Computed values

Formula; Symmetry; System; measured; Method; Computed band gap [eV]
α-Zr2N2S; -; (11-20) in-plane biaxial strain of +2.4%; Zr2N2S (P63/mmc): optical gap = 2.9 eV (film, nanostructure, 99 nm, ellipsometry); PBEsol; 0.50
orthorhombic FeOF; No. 31; (001) in-plane biaxial strain of -3.6%; -; LDA; 0.75
rhombohedral SnP3; No. 166; pressure: 2 GPa; -; revTPSS; 0.00
tetragonal RuWN2; No. 123; -; -; PBE; 0.00
monoclinic TiSnTe4; No. 10; +2% strain along [010], no Poisson relaxation; -; PBE; 0.00
Nb2CS2; -; two-dimensional (2D) nanosheet, uniaxially strained by +2% along a shortest lattice vector; -; LDA; 0.00
cubic Cd4Te3Se; No. 215; -; -; PBE0; 2.07
MgCd2S2Se; P3m1; -; -; PBE; 1.40